First-principles data

formula & symmetry & case & functional & remark & result & observed \\
\hline
orthorhombic tridymite (SiO$_{2}$) & C222$_{1}$, no. 20 & ε$_{biax}$ = +1% in the (100) plane & DFT (PBEsol) & - & volume per atom 15.7 Å^3/atom & unstrained SiO2 (C2221): volume 15.08 Å³/atom (diffraction) \\
ZnO & P3m1, no. 156 & ε$_{biax}$ = +1.2% in the (0001) plane & GW (G₀W₀@HSE06) & - & calculated minimum direct band gap 2.937 eV & unstrained ZnO (P63mc): band gap 3.37 eV (300 K) \\
half-Heusler ScPtSb & - & - & r2SCAN meta-GGA & - & volume per atom 21.4 Å^3/atom & - \\
In$_{2}$O$_{3}$ & Pbcn, no. 60 & ε$_{biax}$ = +4.5% in the (001) plane & MACE-MPA-0 (machine-learned potential) & - & volume per atom 13.5 Å^3/atom & unstrained In2O3 (R-3c): volume 12.61 Å³/atom (diffraction) \\
ordered MgSi$_{0.5}$Ge$_{0.5}$P$_{2}$ & I$\bar{4}$, no. 82 & - & DFT (PBEsol) & doubtful & average electronic part of the relative permittivity 9.345; zero-frequency electronic refractive index (directional average) 3.057 & - \\
Pd2HgCu3 & P4/mmm & - & HSE06 hybrid DFT & - & density of states within about 0.2 eV of the Fermi energy 0.220 states/eV per atom & - \\
Ca$_{2}$SnI$_{6}$ & C2/m, no. 12 & - & r²SCAN+rVV10 & - & mass per unit volume 4.356 g/cm3; mean nearest-neighbor separation 3.135 angstrom; cell length a 19.10 angstrom; b 4.472 angstrom; lattice constant c 8.722 angstrom; β (conventional cell) 100.6 degrees & - \\
InScO2 & R-3m & - & HSE06 hybrid DFT & - & formation energy per atom -1.70 eV atom⁻¹ & - \\
Lu$_{2}$In$_{2}$S & R$\bar{3}$m, no. 166 & - & r2SCAN meta-GGA & - & lowest Γ-point phonon frequency excluding acoustic modes (imaginary reported as negative) 50.37 cm-1 & - \\
PtPdCu$_{2}$ & Fm$\bar{3}$m, no. 225 & - & EAM (force field) & - & elastic modulus C$_{11}$ 129.4 GPa; elastic modulus C$_{12}$ 155.2 GPa; elastic modulus C$_{44}$ 83.07 GPa & - \\
La$_{2}$Ti$_{4}$Co$_{3}$Ir & Amm2, no. 38 & - & DFT (PBEsol) & - & calculated bandgap energy 0.00 eV & - \\
CsRb$_{2}$AgF$_{4}$ & Imm2, no. 44 & - & r2SCAN meta-GGA & - & volume per atom 21.9 Å^3/atom & - \\
Ca$_{7}$Be & P$\bar{6}$m2, no. 187 & - & DFT-LDA & - & density of states within about 0.4 eV of the Fermi energy 1.259 states/eV per atom & - \\
ordered Al$_{0.5}$In$_{0.25}$Ga$_{0.25}$Te$_{0.5}$Se$_{0.25}$S$_{0.25}$ & Cm, no. 8 & - & optB86b-vdW & - & hole conductivity effective mass (directional harmonic mean) 0.433 mₑ & - \\
Sc$_{2}$O$_{2}$Se & P$\bar{3}$m1, no. 164 & - & r2SCAN meta-GGA & - & formation energy per atom -3.24 eV atom⁻¹ & - \\
InAl$_{4}$N$_{2}$As$_{3}$ & I$\bar{4}$m2, no. 119 & - & DFT (PBEsol) & - & volume per atom 17.6 Å^3/atom & - \\
CuBiS$_{2}$ & Pnma, no. 62 & - & DFT (PBEsol) & without LO-TO splitting & maximum zone-center phonon frequency (no LO-TO splitting) 324 cm-1 & - \\
BaAgP & P$\bar{6}$m2, no. 187 & - & PET-OMAD-S (machine-learned potential) & without LO-TO splitting & maximum zone-center phonon frequency (no LO-TO splitting) 222 cm-1 & - \\
Zr$_{6}$AuSn & Pm$\bar{3}$, no. 200 & - & PET-OMat-S (machine-learned potential) & - & compression modulus 108 GPa & - \\
FeGa & Pm-3m & - & PET-OMat-S (machine-learned potential) & - & compression modulus 166 GPa & - \\
BaPH & R3m, no. 160 & - & HSE06 hybrid DFT & - & calculated bandgap energy 1.52 eV & - \\
TiCoAgCu & F$\bar{4}$3m, no. 216 & - & MACE-MPA-0 (machine-learned potential) & - & volume per atom 14.0 Å^3/atom & - \\
RhSn$_{2}$ & Fm$\bar{3}$m, no. 225 & - & PET-OMAD-S (machine-learned potential) & - & volume per atom 21.0 Å^3/atom & RhSn2 (I4/mcm): volume 19.25 Å³/atom (diffraction) \\
BaBe$_{2}$As$_{2}$ & I4/mmm, no. 139 & - & DFT (PBEsol) & without LO-TO splitting & maximum zone-center phonon frequency (no LO-TO splitting) 513 cm-1 & - \\